Computed values

Within LDA, Ti₂LaBaN₅ [P4/mmm, No. 123] (+0.5% uniaxial strain along [001]) is found to have a calculated band gap Eg of 0.00 eV.
Within HISS, Ga₂BaSe₂Te₂ [Cccm, No. 66] is found to have a calculated band gap Eg of 2.17 eV.
Within PBEsol, Al₇N₂P₂As₃ [Cm, No. 8] is found to have a calculated band gap Eg of 0.81 eV.
Within PBEsol+DMFT, MnZn₃O₄ [Pmmm, No. 47] is found to have a calculated band gap Eg of 1.59 eV.
Within LC-ωPBE, Sr₃AsClBr₂ [P4/mmm, No. 123] (+0.5% biaxial strain in the (001) plane) is found to have a calculated band gap Eg of 7.11 eV.
Within r2SCAN+D3(BJ), HfSn3S6Se2 [P3m1] (+3% biaxial strain in the (10-10) plane, other dimensions held) is found to have a calculated band gap Eg of 0.65 eV.
Within HSEsol, Ni₆Pd₂CoFe₃ [P4mm, No. 99] (+1.5% biaxial strain in the (110) plane) is found to have a calculated band gap Eg of 0.00 eV.
Within WC+SOC, half-Heusler InLiGe [F4̄3m, No. 216] is found to have a calculated band gap Eg of 0.00 eV.
Within GW (G0W0@PBEsol), PbSrTe₂ [P4/mmm, No. 123] (on the lattice of CaPbTe2) is found to have a calculated band gap Eg of 1.44 eV.
Within r2SCAN, CoHgC₄N₄Se₄ [I4̄, No. 82] (-0.8% biaxial strain in the (001) plane) (remark: doubtful: it relaxed to a cell whose proportions differ from the given one's by over 8%) is found to have a calculated band gap Eg of 1.81 eV.
CTe2 [Pbcn] (-1.2% biaxial strain in the (001) plane) was studied in DD-PBE0, where its calculated band gap Eg equals 1.70 eV.
Within r2SCANh, ordered Sn₀.₄Ge₀.₆Se₀.₄Te₀.₆ [Imm2, No. 44] (+1.5% uniaxial strain along [001]) is found to have a calculated band gap Eg of 0.38 eV.
Within r2SCAN, a two-dimensional (2D) nanosheet of ReOsO₆ (+0.8% biaxial strain in its plane) is found to have a calculated band gap Eg of 0.00 eV.
Within r2SCAN+D3(BJ), carbon disulfide [P4₂/mnm, No. 136] is found to have a calculated band gap Eg of 3.16 eV.
ordered In₀.₂₅Al₀.₇₅Sb₀.₇₅As₀.₂₅ [P3m1, No. 156] was studied in MS-B86bl (remark: doubtful: the gap is so narrow that the bands may be crossed or inverted), where its calculated band gap Eg equals 0.03 eV.
nitrogen [R3̄c, No. 167] (+3.6% shear strain between [1-100] and [11-20]) was studied in evGW0@r2SCAN, where its calculated band gap Eg equals 14.16 eV. Experiment gives N2 (Pa-3) an optical gap of 8.5 eV (film, 6 K, VUV absorption).
Al₅Ga₃N₇P [P3m1, No. 156] (+2.25% shear strain between [1-100] and [0001]) was studied in HSE06, where its calculated band gap Eg equals 0.00 eV.
Within LAK, SnCu₃ [P6₃/mmc, No. 194] (+2.4% biaxial strain in the (11-20) plane) is found to have a calculated band gap Eg of 0.00 eV. Experimentally, unstrained SnCu3 (phase not stated) has a band gap of 0 eV (a metal, no gap).
CrCl2 [Cmc21] was studied in r2SCAN+D3(BJ) (remark: not the ground state), where its calculated band gap Eg equals 1.07 eV.
Cd4Sn3S7 [Imm2] was studied in SCAN, where its calculated band gap Eg equals 0.00 eV.
Within HSE06, AgCu₃ [I4/mmm, No. 139] (on the lattice of Cu3In) is found to have a calculated band gap Eg of 0.00 eV.
CoNb [Pnma, No. 62] was studied in r2SCAN, where its calculated band gap Eg equals 0.00 eV.
SnSi3 [Pmmn] was studied in HSEsol, where its calculated band gap Eg equals 0.74 eV.
Al6N5As [R3] (-0.5% biaxial strain in the (0001) plane) was studied in DD-RSH-CAM, where its calculated band gap Eg equals 3.57 eV.
Within AM05, PbBF₅ [Pmn2₁, No. 31] (on the lattice of BaBF5) is found to have a calculated band gap Eg of 5.38 eV.
Within revM11, BeHg₃S₂Se₂ [Cmm2, No. 35] is found to have a calculated band gap Eg of 5.60 eV.
Within HSE06, AlZn₃La [I4mm, No. 107] (-1.6% uniaxial strain along [110]) is found to have a calculated band gap Eg of 0.00 eV.
Nb6Mn7 [R-3m] was studied in HSE06, where its calculated band gap Eg equals 0.00 eV.
In₂S₂Te [R3m, No. 160] was studied in r2SCAN+D3(BJ), where its calculated band gap Eg equals 0.00 eV.
Within WC, Al₅Co₄Mo [P4/mmm, No. 123] (+1.2% biaxial strain in the (001) plane) is found to have a calculated band gap Eg of 0.00 eV.
AlTaGe [I4mm, No. 107] was studied in HSE06, where its calculated band gap Eg equals 0.00 eV.
Within r2SCAN+SOC, Al₃Ag₃Y₃SrBa₂ [Imm2, No. 44] is found to have a calculated band gap Eg of 0.00 eV.